Computed values

Crystal; Symmetry; System; measured; Theory; Result
CoCr₂; Fd3̄m, no. 227; -; -; HISS; electronic density of states near the Fermi level (within about 0.4 eV) 0.434 states/eV per atom
delta′-NbN; P63/mmc; -; -; hybrid DFT (HSE06); electronic density of states near the Fermi level (within about 0.4 eV) 0.146 states/eV per atom
SnCu₃; I4/mmm, no. 139; -; SnCu3 (Cmcm): volume 14.28 Å³/atom (293 K, diffraction); PET-OMAD-S (machine-learned potential); V/N 14 Å3/atom
UNi4Sn; F-43m; -; -; OFR2; V/N 14 Å3/atom
MoWAs₂Br₂; P3m1, no. 156; -; -; evGW@r2SCAN; calculated band-gap energy 1.0 eV
Co₂RuFeSc₈; P2₁2₁2, no. 18; superlattice period 2 + 2; -; hybrid DFT (HSE06); ΔE_f -0.1 eV per atom
CoLaGeP; P4/nmm, no. 129; -; -; DFT (r2SCAN); ΔE_f -0.8 eV per atom
Mn₄ZrLa; Pmma, no. 51; superlattice period 2 + 2; -; DFT (PBEsol); V/N 15 Å3/atom
InAuGeSe₂S₂; C2, no. 5; superlattice period 3 + 3; -; DFT (PBEsol); "mean bond length at the Se site for 3-fold coordination 2.528 Å; mean bond length at the S site for 3-fold coordination 2.411 Å"
Ga₆CdLiCa₂; P4̄m2, no. 115; superlattice period 2 + 2; -; DFT (r2SCAN); "density 5.098 g/cm^3; average nearest-neighbor distance 2.682 Å; a-axis length 4.248 Å; c 22.30 Å; mean bond length at the Li site for 4-fold coordination 2.594 Å; mean bond length at the Cd site for 4-fold coordination 2.679 Å"
Sc₃SiS₂; Immm, no. 71; -; -; hybrid DFT (HSE06); V/N 19 Å3/atom
Pb₂PtYb; P4/mmm, no. 123; -; -; MACE-MPA-0 (machine-learned potential); "elastic stiffness coefficient c44 13.88 GPa; highest Γ-point phonon frequency of the simulation cell 107.1 cm⁻¹; VRH Poisson's ratio 0.380; longitudinal wave speed c_L in a polycrystal 2.369 km s⁻¹; transverse acoustic velocity v_T in polycrystalline form 1.044 km s⁻¹; Debye temperature Θ_D from the average sound velocity 120.8 K"
Ag₂Au₈NbTa; P4/mmm, no. 123; superlattice period 2 + 2; -; DFT (r2SCAN); density 16.36 g/cm^3
Au₂W₃Ta₃; R32, no. 155; superlattice period 1 + 1; -; EAM (force field); Debye temperature Θ_D from the average sound velocity 282.6 K
MgCaSbI; -; atomically thin sheet; -; rVV10; calculated band-gap energy 1.5 eV
hexagonal close-packed Ti; -; -; -; vdW-DF-C09; electronic density of states near the Fermi level (within about 0.4 eV) 1.268 states/eV per atom
AuCuAgS2; Pmmn; 2 + 2 superlattice; -; DFT (PBEsol); calculated band-gap energy 0.0 eV
Zn₂Rb₂AsP; P6̄m2, no. 187; superlattice period 1 + 1; -; DFT (LDA); ΔE_f -0.4 eV per atom
Sn₂AuPdCu₂; P4/nmm, no. 129; superlattice period 2 + 2; -; MACE-MPA-0 (machine-learned potential); ΔE_f -0.2 eV per atom
Ga₂AlAuLa; Imm2, no. 44; -; -; hybrid DFT (HSE06); calculated band-gap energy 0.0 eV
BaZnBiH; P3m1; -; -; GLLB-SC; hole effective mass m_h* harmonically averaged over directions 0.059 m_0
SiSe₂; Ibam, no. 72; -; -; G0W0+BSE; "binding energy E_b of the lowest-energy direct exciton 0.797 eV; n at 589 nm including e–h interaction 2.238"
Ti2Au; I4/mmm; -; -; r2SCAN+rVV10; calculated band-gap energy 0.0 eV
Ca4AgAuO6; C2/m; 1 + 1 superlattice; -; DFT (r2SCAN); ΔE_f -2.2 eV per atom